{"compound": "Y2SnSe4", "space_group": "Cmc21", "method": "r²SCAN+rVV10", "bulk modulus B0 [GPa]": 45}
{"compound": "La₄Cu₃In₅", "space_group": "P6̄m2", "method": "PBEsol", "bulk modulus B0 [GPa]": 61}
{"compound": "trigonal strontium digermanide", "method": "r²SCAN", "bulk modulus B0 [GPa]": 52}
{"compound": "Na₂CrMoO₄", "space_group": "P2/m", "method": "r²SCAN+U", "bulk modulus B0 [GPa]": 123}
{"compound": "BaMn₂Te₂S", "space_group": "Pmmn", "method": "r²SCAN+rVV10", "bulk modulus B0 [GPa]": 32}
{"compound": "PbFe₄TeO₉", "space_group": "Pmc2₁", "method": "r²SCAN", "bulk modulus B0 [GPa]": 80}
{"compound": "TiNb₄Te₂S₆", "space_group": "P6₃/mmc", "method": "r²SCAN", "bulk modulus B0 [GPa]": 77}
{"compound": "Pt₃Ge₂", "space_group": "Cmcm", "method": "r²SCAN", "bulk modulus B0 [GPa]": 188}
{"compound": "HgNi₃XeO₈", "space_group": "R3̄m", "method": "r²SCAN+U", "bulk modulus B0 [GPa]": 83}
{"compound": "CdGeAs2", "space_group": "P-4m2", "observed": "CdGeAs2 (I-42d): bulk modulus = 69.9 GPa (from the measured elastic constants of Hailing et al. 1982)", "method": "r²SCAN", "bulk modulus B0 [GPa]": 60}
{"compound": "La₈Ti₅Tc₃O₂₈", "space_group": "R3̄m", "method": "r²SCAN+U", "bulk modulus B0 [GPa]": 175}
{"compound": "V₄Pd₃Cu", "space_group": "C222", "method": "r²SCAN", "bulk modulus B0 [GPa]": 181}
{"compound": "BaCl2F7", "space_group": "P1", "method": "r²SCAN", "bulk modulus B0 [GPa]": 26}
{"compound": "Fe₃Ir₅B₂", "space_group": "P4/mbm", "method": "r²SCAN", "bulk modulus B0 [GPa]": 270}
{"compound": "KNiCoTe₂", "space_group": "I4̄m2", "method": "r²SCAN+rVV10", "bulk modulus B0 [GPa]": 36}
{"compound": "calcium fluoride (CaF₂)", "space_group": "P6/mmm", "observed": "CaF2 (Fm-3m): bulk modulus = 82.74 GPa", "method": "r²SCAN", "bulk modulus B0 [GPa]": 71}